Computed values

hybrid DFT (HSE06) run on BaKO₃Rh in C2/m finished: calculated band gap = 1.97 eV
hybrid DFT (HSE06) run on AgCrO₄Pd in Imma finished: calculated band gap = 1.57 eV
hybrid DFT (HSE06) run on BaSn₂Te₃ in C2/c finished: calculated band gap = 1.26 eV
hybrid DFT (HSE06) run on Cd₃ClI₂P in Pm finished: calculated band gap = 2.14 eV
DFT (r2SCAN) run on chi-phase Re₂₄Ti₅ finished: calculated band gap = 0.00 eV [experiment: band gap = 0 eV (A12, a metal, no gap)]
hybrid DFT (HSE06) run on Rb2Ac2ZrS6 in C2/m finished: calculated band gap = 3.26 eV
hybrid DFT (HSE06) run on La₂MgNbO₆ in P2₁/c finished: calculated band gap = 1.68 eV
hybrid DFT (HSE06) run on Sr2MnGaO5 in Fmmm finished: calculated band gap = 2.95 eV
hybrid DFT (HSE06) run on AlBiS₃ in P2₁/c finished: calculated band gap = 2.84 eV
hybrid DFT (HSE06) run on As₂CaRa in P6̄m2 finished: calculated band gap = 0.34 eV
hybrid DFT (HSE06) run on Ag₂S₃SnTeZn in Cm finished: calculated band gap = 0.91 eV
DFT (r2SCAN) run on Cu₃Hf₂Rh in P4mm finished: calculated band gap = 0.00 eV
hybrid DFT (HSE06) run on MgSc₂Sn₂ in P4/mbm finished: calculated band gap = 0.00 eV
hybrid DFT (HSE06) run on AtHYb in P4/nmm finished: calculated band gap = 2.20 eV
hybrid DFT (HSE06) run on Ag2MnAsSe4 in I-4 finished: calculated band gap = 0.00 eV
DFT (r2SCAN) run on L10 NiPd finished: calculated band gap = 0.00 eV
r2SCAN+rVV10 run on AsBa₃Br₂ in Immm finished: calculated band gap = 0.00 eV
hybrid DFT (HSE06) run on Na3AuO2 in Ibam finished: calculated band gap = 2.44 eV
hybrid DFT (HSE06) run on ordered AmSe₁.₇₅S₀.₂₅ in P1 finished: calculated band gap = 0.00 eV
hybrid DFT (HSE06) run on F₇PdY in P2₁/c finished: calculated band gap = 4.12 eV
hybrid DFT (HSE06) run on AuCuS₄ in P2/c finished: calculated band gap = 0.67 eV
hybrid DFT (HSE06) run on AsNa₂RbS₄ in I4̄2m finished: calculated band gap = 3.21 eV
hybrid DFT (HSE06) run on sodium tetrathiovanadate in P4̄2₁c finished: calculated band gap = 2.47 eV [experiment: optical gap = 2.1 eV (roughly, at an unstated temperature, by diffuse reflectance, on a powder)]
hybrid DFT (HSE06) run on Ge₂LaMgRh in I4̄m2 finished: calculated band gap = 0.00 eV
hybrid DFT (HSE06) run on BaAl2Se4 in Cccm finished: calculated band gap = 4.03 eV
hybrid DFT (HSE06) run on Na2Mn2TiS6 in C2/m finished: calculated band gap = 1.33 eV
hybrid DFT (HSE06) run on AgBiZn in C2/m finished: calculated band gap = 0.00 eV
hybrid DFT (HSE06) run on GaO₇Pm₂Sb in Imma (remark: 4f levels left out) finished: calculated band gap = 4.11 eV
DFT (r2SCAN) run on Ag₂SrZn in Pnma finished: calculated band gap = 0.00 eV
GW (G₀W₀@r2SCAN) run on Be₂CaP₂ in P3̄m1 finished: calculated band gap = 1.72 eV
DFT (r2SCAN) run on Al₂CoCu₃Hf₂ in P3m1 finished: calculated band gap = 0.00 eV
hybrid DFT (HSE06) run on CsKSeO3 in P-3m1 finished: calculated band gap = 5.59 eV